DFT results

Experimentally, bulk GaSb (F-43m) has a band gap of 0.8 eV (80 K, optical absorption edge). When zincblende GaSb(110) surface (13.0 Å slab) is calculated with rSCAN, the calculated Eg is 0.62 eV.

When a neutral Te-on-Se antisite in a sheet of Al2TeSe (36-atom cell) is calculated with DFT (PBEsol) (remark: doubtful), the electron affinity χ is 3.71 eV.

When NiSiAs(110) surface [F-43m] (9.9 Å slab) is calculated with revPBE, the DOS near EF (about ±0.2 eV) is 0.443 states/eV per atom.

When ordered In0.5Ga0.5S [Pmn21] is calculated with HSE06@PBE (remark: doubtful), the calculated largest eigenvalue gap in the neighborhood of the Fermi level is 2.203 eV and the calculated E_gap (HOMO-LUMO) is 2.203 eV.

We ran DFT (PBE) on In substituting for Si in LiSi2N3 [Cmc21] (1 in 12) and found that its lattice constant a is 9.389 angstrom, its unit-cell parameter b is 5.391 angstrom, its c is 4.878 angstrom, its mean dopant-site bond length (CN = 4) is 2.081 angstrom and its per-atom volume change ΔV/V0 is 4.008 %.

We ran DFT-LDA on Ta2Nb2BC [P-3m1] and found that its DOS near EF (about ±0.2 eV) is 0.636 states/eV per atom.

We ran r2SCAN meta-GGA on Ba3SrCa2Mo2O12 [P-4m2] (remark: doubtful: the cell and its end members may not have kept one structure) and found that its energy relative to the composition-weighted average of Ba2CaMoO6 and Sr2CaMoO6 in their Fm-3m forms is 1.257 meV per atom.

We ran DFT-LDA on TiO2(B) [C2/m] and found that its shortest interatomic contact is 1.758 angstrom.

We ran DFT (PBEsol) on GeZrO4(100) surface [Cmmm] (9.9 Å slab) (remark: doubtful: it includes the strain energy of another functional's geometry) and found that its surface energy per unit area is 1.01 J/m2.

When ZnSnAsP [Cc] is calculated with DFT (PBEsol), the me* is 0.03 m0.

When Ge2Sc2S5 [P-3m1] is calculated with HSE06 hybrid DFT, the calculated minimum direct band gap is 1.360 eV.

When Ta2O5(010) surface [Cmmm] (13.0 Å slab) is calculated with DFT (PBEsol), the valence band maximum below the vacuum level is 5.64 eV.

We ran GFN1-xTB (tight binding) on B6N3As2P [P31m] and found that its incompressibility is 218 GPa.

When CoPt2Ni(110) surface [Pmmm] (6.4 Å slab) is calculated with DFT (PBE), the DOS near EF (about ±0.2 eV) is 1.299 states/eV per atom, the DOS spin polarization near EF is -63.93 % and the largest on-site spin moment is 2.004 Bohr magnetons.

We ran DFT-LDA on a neutral arsenic antisite on the zinc site (As(Zn)) in NaZnAs [P4/nmm] (in-plane strain: +2.25% biaxial, plane: (001), cell size: 24 atoms, μi = μi(pure element)) (remark: doubtful: it includes the strain energy of another functional's geometry) and found that its formation energy E_f is 1.63 eV.

We ran DFT (PBE) on SnGeSi2O8 [Pmmm] and found that its lattice constant a is 2.886 angstrom, its unit-cell parameter b is 6.297 angstrom and its c is 6.374 angstrom.

When Si2C(010) surface [C2221] (3.7 Å slab) is calculated with r2SCAN meta-GGA (remark: doubtful), the WF is 4.63 eV.

When ordered Sn0.5Ge0.5 [R3m] is calculated with DFT (PBEsol), the calculated Eg is 0.00 eV.

We ran PBE+D3(BJ) on ordered SnS1.5Se0.5 [P3m1] and found that its calculated largest eigenvalue gap in the neighborhood of the Fermi level is 0.607 eV and its calculated E_gap (HOMO-LUMO) is 0.607 eV.

When TiW [Cmmm] is calculated with DFT (PBEsol), the volume per atom is 15.6 Å³ per atom.

When Ba substituting for Cs in Cs2ZrI6 [Fm-3m] (12.5% Ba) is calculated with HSE06 hybrid DFT, the calculated largest eigenvalue gap in the neighborhood of the Fermi level is 2.024 eV, the total spin moment per cell is 1 Bohr magnetons and the largest on-site spin moment is 0.350 Bohr magnetons.

When a free-standing 2D crystal of GaS is calculated with HSE06@PBE, the electron affinity χ is 3.50 eV.

Experimentally, Ag (P63/mmc) has a = 2.886, c = 10 Å (diffraction). Experimentally, Ag (phase not stated) has a density of 10.5 g/cm³ (293 K, cubic). When dhcp Ag is calculated with DFT (PBEsol), the lattice constant a is 2.872 angstrom, the c is 9.335 angstrom, the ρ_calc is 10.75 g/cm³, the mean nearest-neighbour (NN) spacing is 2.863 angstrom and the shortest interatomic contact is 2.863 angstrom.

When Ti2RuCu(110) surface [P4/mmm] (6.5 Å slab) is calculated with rev-vdW-DF2 (remark: doubtful: it includes the strain energy of another functional's geometry), the surface energy per unit area is 2.15 J/m2.